Calculated properties

InN [P-6m2] was studied in GFN1-xTB (tight binding) (remark: doubtful: the cell is unstable against strain in DFT), where its shear modulus (Hill average) equals 21.18 GPa, its Young's modulus (Hill average) equals 59.55 GPa and its Poisson's ratio (Hill average) equals 0.406.

Within PET-OMat-S (machine-learned potential), KO8SbV2 [R-3] is found to have a shear modulus (Hill average) of 24.56 GPa, a Young's modulus (Hill average) of 51.09 GPa, an elastic constant C11 of 59.30 GPa, an elastic constant C12 of -0.37 GPa, an elastic constant C13 of -5.43 GPa and an elastic constant C33 of 70.69 GPa.

Within PBEsol, Ba2O6PbZr [Fm-3m] is found to have a shear modulus (Hill average) of 78.78 GPa, a Young's modulus (Hill average) of 199.4 GPa, an elastic constant C11 of 264.4 GPa, an elastic constant C12 of 80.38 GPa and an elastic constant C44 of 71.01 GPa.

Within r²SCAN, cubic BaZrO3 [Pm-3m] is found to have a shear modulus (Hill average) of 100.8 GPa, a Young's modulus (Hill average) of 250.8 GPa, an elastic constant C11 of 321.1 GPa, an elastic constant C12 of 84.33 GPa and an elastic constant C44 of 90.48 GPa. When it is measured, the shear modulus is 97.2 GPa (polycrystal, 96% dense, 298 K) and the Young's modulus is 243 GPa.

SiGe [P63mc] (on the lattice of SiSn) was studied in PBEsol, where its shear modulus (Hill average) equals 38.80 GPa, its Young's modulus (Hill average) equals 71.45 GPa, its elastic constant C11 equals 76.90 GPa, its elastic constant C12 equals -4.79 GPa, its elastic constant C13 equals -10.33 GPa and its elastic constant C33 equals 82.14 GPa.

Within PET-OMat-S (machine-learned potential), Hf6Si7Ta [C2/m] is found to have a shear modulus (Hill average) of 39.90 GPa and a Young's modulus (Hill average) of 107.7 GPa.

Within rev-vdW-DF2, BrISr [P3m1] is found to have a shear modulus (Hill average) of 6.54 GPa, a Young's modulus (Hill average) of 16.82 GPa, an elastic constant C11 of 29.48 GPa, an elastic constant C12 of 8.67 GPa and an elastic constant C13 of 8.28 GPa.

Within GFN1-xTB (tight binding), B4N3P [Pmm2] is found to have a shear modulus (Hill average) of 250.3 GPa, a Young's modulus (Hill average) of 584.7 GPa, a Poisson's ratio (Hill average) of 0.168, a Vickers hardness (empirical estimate) of 37.80 GPa and a longitudinal speed of sound in a polycrystal of 13.79 km/s.

Within LDA, cubic perovskite F3MgRb [Pm-3m] is found to have a shear modulus (Hill average) of 55.30 GPa, a Young's modulus (Hill average) of 137.5 GPa, an elastic constant C11 of 162.6 GPa, an elastic constant C12 of 52.40 GPa and an elastic constant C44 of 55.44 GPa.

Within PET-OMat-S (machine-learned potential), O3SnZn [R-3] (using the ZnGeO3 cell parameters) is found to have a shear modulus (Hill average) of 56.05 GPa, a Young's modulus (Hill average) of 157.6 GPa, an elastic constant C11 of 406.1 GPa, an elastic constant C12 of 280.4 GPa, an elastic constant C13 of 230.7 GPa and an elastic constant C33 of 288.1 GPa.

Within PBE, ordered In0.5Al0.5N [P3m1] is found to have a shear modulus (Hill average) of 75.54 GPa, a Young's modulus (Hill average) of 194.2 GPa, an elastic constant C11 of 252.2 GPa, an elastic constant C12 of 99.20 GPa and an elastic constant C13 of 85.34 GPa.

Within PET-MAD-S 1.6+D3(BJ) (machine-learned potential), rock-salt MgTe (relaxed from the rocksalt structure) is found to have a shear modulus (Hill average) of 32.62 GPa, a Young's modulus (Hill average) of 79.55 GPa, an elastic constant C11 of 95.89 GPa, an elastic constant C12 of 22.91 GPa and an elastic constant C44 of 30.27 GPa.

Within PBE, GaAlSb2 [P3m1] is found to have a shear modulus (Hill average) of 28.12 GPa, a Young's modulus (Hill average) of 70.31 GPa, an elastic constant C11 of 88.28 GPa, an elastic constant C12 of 30.77 GPa, an elastic constant C13 of 20.61 GPa and an elastic constant C33 of 101.8 GPa.

Within MACE-MPA-0 (machine-learned potential), Al4GeO8 [C2/m] is found to have a shear modulus (Hill average) of 95.39 GPa, a Young's modulus (Hill average) of 241.0 GPa, a Poisson's ratio (Hill average) of 0.263, a longitudinal speed of sound in a polycrystal of 8.769 km/s, a transverse speed of sound in a polycrystal of 4.971 km/s and an elastic Debye temperature of 758.6 K.

Within optB88-vdW, CdFPPb [P4/nmm] is found to have a shear modulus (Hill average) of 19.68 GPa, a Young's modulus (Hill average) of 52.95 GPa, an elastic constant C11 of 109.5 GPa, an elastic constant C12 of 37.31 GPa and an elastic constant C13 of 40.82 GPa.

AlGa2In2Sb5 [C2221] was studied in PET-OMAD-S (machine-learned potential), where its shear modulus (Hill average) equals 23.18 GPa, its Young's modulus (Hill average) equals 59.16 GPa, its highest zone-centre vibration of the computed cell equals 300.9 cm⁻¹, its energy relative to the C2 order equals 0.340 meV/atom, its Poisson's ratio (Hill average) equals 0.276 and its Vickers hardness (empirical estimate) equals 3.500 GPa.

Within r²SCAN, Pb3S2Se [P-3m1] is found to have a shear modulus (Hill average) of 31.14 GPa, a Young's modulus (Hill average) of 78.73 GPa, an elastic constant C11 of 94.95 GPa, an elastic constant C12 of 29.68 GPa and an elastic constant C13 of 42.42 GPa.

Within PBEsol, GeO8SiZn4 [I-4] is found to have a shear modulus (Hill average) of 40.11 GPa, a Young's modulus (Hill average) of 109.1 GPa, an elastic constant C11 of 160.4 GPa, an elastic constant C12 of 116.1 GPa and an elastic constant C13 of 113.2 GPa.

sphalerite TeZn was studied in MACE-MPA-0 (machine-learned potential), where its shear modulus (Hill average) equals 20.50 GPa, its Young's modulus (Hill average) equals 53.57 GPa, its elastic constant C11 equals 62.66 GPa, its elastic constant C12 equals 37.95 GPa, its elastic constant C44 equals 28.78 GPa and its Poisson's ratio (Hill average) equals 0.307. Experimentally, TeZn (F-43m) has a shear modulus of 23.5 GPa, a Young's modulus of 61.1 GPa, a C11 of 72.2 GPa (cubic), a C12 of 40.8 GPa (zincblende, 298 K), a C44 of 31.2 GPa (cubic) and a Poisson's ratio of 0.3 (isotropic average of measured elastic constants).

Within PET-OMat-S (machine-learned potential), AuCu2Sn3 [P-3m1] is found to have a shear modulus (Hill average) of 25.21 GPa, a Young's modulus (Hill average) of 68.00 GPa, an elastic constant C11 of 100.9 GPa, an elastic constant C12 of 63.36 GPa, an elastic constant C13 of 56.28 GPa and an elastic constant C33 of 121.6 GPa.

Within PBE, antiperovskite CInSc3 is found to have a shear modulus (Hill average) of 82.06 GPa, a Young's modulus (Hill average) of 192.5 GPa, an elastic constant C11 of 212.3 GPa, an elastic constant C12 of 41.11 GPa, an elastic constant C44 of 79.76 GPa and a Poisson's ratio (Hill average) of 0.173.

Within PET-OMat-S (machine-learned potential), MnO6SnTi2 [R3] is found to have a shear modulus (Hill average) of 31.04 GPa, a Young's modulus (Hill average) of 85.51 GPa, an elastic constant C11 of 239.1 GPa, an elastic constant C12 of 104.3 GPa, an elastic constant C13 of 60.06 GPa and an elastic constant C33 of 157.6 GPa.

Within PET-OMAD-S (machine-learned potential), Cd6ZnSeTe6 [Cm] is found to have a shear modulus (Hill average) of 14.90 GPa, a Young's modulus (Hill average) of 40.03 GPa, a Poisson's ratio (Hill average) of 0.343, a longitudinal speed of sound in a polycrystal of 3.277 km/s, a transverse speed of sound in a polycrystal of 1.603 km/s and an elastic Debye temperature of 168.1 K.

CoMo4Ru [R-3m] was studied in PET-OMat-S (machine-learned potential), where its shear modulus (Hill average) equals 15.13 GPa, its Young's modulus (Hill average) equals 44.29 GPa, its elastic constant C11 equals 208.9 GPa, its elastic constant C12 equals 198.4 GPa, its elastic constant C13 equals 181.9 GPa and its elastic constant C33 equals 306.4 GPa.